Calculated properties

sulvanite Cu₃VS₄ (P-43m) (r2SCAN-optimized structure) was studied in G₀W₀@r2SCAN, plus r2SCAN's shift by spin-orbit coupling, where its calculated minimum direct band gap equals 2.25 eV.

rock-salt silver monobromide (Fm-3m) (r2SCAN-optimized structure) was studied in G₀W₀@r2SCAN, plus r2SCAN's shift by spin-orbit coupling, where its calculated minimum direct band gap equals 3.94 eV. As measured, AgBr (phase not stated) has a smallest direct gap of 4.44 eV (4.2 K, exciton peak plus binding energy, optical absorption).

C₄₄H₂₈LiN₄ (P-1) was studied in DFT-HSE06, where its calculated minimum direct band gap equals 0.84 eV.

Within DFT-HSE06, V4SiSe8 (F-43m) is found to have a calculated minimum direct band gap of 0.92 eV.

Ag₃BiCd₂O₆ (C2/m) was studied in GW (G₀W₀@HSE06), where its calculated minimum direct band gap equals 1.61 eV.

Within GW (G₀W₀@r2SCAN), Ba₂YAg₅S₆ (C2/m) is found to have a calculated minimum direct band gap of 2.68 eV, a quasiparticle residue at the top of the valence band of 0.76, a spectral weight of the quasiparticle peak at the CBM of 0.80, a bandgap calculated with spin–orbit coupling (SOC) of 2.68 eV and a calculated smallest direct gap including spin–orbit coupling (SOC) of 2.68 eV.

Within GW (G₀W₀@r2SCAN), Cu2SiSeS2 (Imm2) is found to have a calculated minimum direct band gap of 1.42 eV, a quasiparticle residue at the top of the valence band of 0.71, a spectral weight of the quasiparticle peak at the CBM of 0.77, a bandgap calculated with spin–orbit coupling (SOC) of 1.38 eV and a calculated smallest direct gap including spin–orbit coupling (SOC) of 1.42 eV.

Ba₂LaCu₅S₆ (C2/m) was studied in GW (G₀W₀@r2SCAN), where its calculated minimum direct band gap equals 2.16 eV, its bandgap calculated with spin–orbit coupling (SOC) equals 1.98 eV and its calculated smallest direct gap including spin–orbit coupling (SOC) equals 2.15 eV.

Within GW (G₀W₀@r2SCAN), CuP2 (P21/c) is found to have a calculated minimum direct band gap of 1.46 eV, a bandgap calculated with spin–orbit coupling (SOC) of 1.44 eV and a calculated smallest direct gap including spin–orbit coupling (SOC) of 1.46 eV. Experiment gives it a band gap of 1.55 eV (optical absorption edge at room temperature).

chalcopyrite CGSe (I-42d) (r2SCAN-optimized structure) was studied in G₀W₀@PBE, where its calculated minimum direct band gap equals 1.10 eV. In experiments on CuGaSe2 (I-42d), the band gap is 1.69 eV (single crystal, listed with 7.7 K photoluminescence data).

Within G₀W₀@PBE, CsCuS6 (P-1) (on the r2SCAN+rVV10 structure) is found to have a calculated minimum direct band gap of 2.31 eV. In experiments on it, the band gap is 2.2 eV.

iron diiodide (C2/m) was studied in DFT-HSE06, where its calculated minimum direct band gap equals 3.12 eV and its bandgap calculated with spin–orbit coupling (SOC) equals 2.78 eV.

Ca₆N₃H₂ (C2/m) was studied in DFT-r2SCAN, where its calculated minimum direct band gap equals 1.20 eV.

Within DFT-r2SCAN, Li3PbMnO6 (P1) is found to have a calculated minimum direct band gap of 0.70 eV.

CuZn₃InS₅ (P1) was studied in GW (G₀W₀@r2SCAN), where its calculated minimum direct band gap equals 2.31 eV, its bandgap calculated with spin–orbit coupling (SOC) equals 2.30 eV and its calculated smallest direct gap including spin–orbit coupling (SOC) equals 2.30 eV.

Fe2SeS (P4mm) was studied in DFT-HSE06, where its calculated minimum direct band gap equals 2.08 eV.

Within GW (G₀W₀@r2SCAN), KAg₃Se₂ (C2/m) is found to have a calculated minimum direct band gap of 1.00 eV, a bandgap calculated with spin–orbit coupling (SOC) of 0.93 eV and a calculated smallest direct gap including spin–orbit coupling (SOC) of 0.96 eV. When it is measured, the band gap is 1.0 eV (powder, UV-vis spectroscopy).

hexagonal lanthanum tribromide (structure relaxed with r2SCAN+rVV10) was studied in G₀W₀@r2SCAN, where its calculated minimum direct band gap equals 5.56 eV. When it is measured, the optical gap is 5.4 eV (10 K, synchrotron luminescence excitation spectra).

rhombohedral Bi2Se3 (R-3m) was studied in HSE06, corrected for spin-orbit coupling, where its calculated minimum direct band gap equals 0.60 eV. Experiment gives it a band gap of 0.27 eV (tetradymite, 298 K).

Within GW (G₀W₀@r2SCAN), copper indium ditelluride (I-42d) is found to have a calculated minimum direct band gap of 0.96 eV, a bandgap calculated with spin–orbit coupling (SOC) of 0.78 eV and a calculated smallest direct gap including spin–orbit coupling (SOC) of 0.78 eV. Experimentally, CuInTe2 (I-42d) has a band gap of 0.95 eV and a band gap of 0.97 eV (chalcopyrite, single crystal, 1.1e+17 carriers per cm³, 300 K, n-type, annealed in In, optical absorption).

Within DFT-HSE06, K₂N₂F (C2/m) is found to have a calculated minimum direct band gap of 1.63 eV.

Within evGW0, Ag₅SbS₄ (Cmc2₁) (r2SCAN-optimized structure) is found to have a calculated minimum direct band gap of 1.71 eV. Measurements on Ag5SbS4 (Cmc21) find a band gap of 1.62 eV (stephanite, powder, diffuse reflectance spectroscopy).

geikielite (MgTiO3) (R-3) (on the r2SCAN structure) was studied in G₀W₀@PBE, where its calculated minimum direct band gap equals 5.69 eV. When it is measured, the band gap is 3.7 eV (geikielite).